{"formula": "ZnTe (zinc telluride)", "xc": "r2SCAN0", "remark": "without LO-TO splitting", "highest optical phonon frequency at Γ [cm⁻¹]": 179, "observed": "highest zone-centre phonon 177 cm⁻¹ (zinc blende, single crystal, 300 K, off-resonance Raman)"}
{"formula": "YNiAl intermetallic", "sg": "No. 189", "xc": "PBE", "lattice constant a [Å]": 7.040, "lattice parameter c [Å]": 3.837, "observed": "a = 7.045, c = 3.845 Å (hexagonal ZrNiAl type, 300 K, powder XRD)"}
{"formula": "Ti₃AlC₂ (titanium aluminum carbide 312)", "sg": "No. 194", "xc": "AM05", "remark": "without LO-TO splitting", "highest optical phonon frequency at Γ [cm⁻¹]": 675, "observed": "highest zone-centre phonon 663 cm⁻¹ (by Raman scattering)"}
{"formula": "Ca2CuO3", "sg": "Immm", "xc": "rev-vdW-DF2", "K0 [GPa]": 119}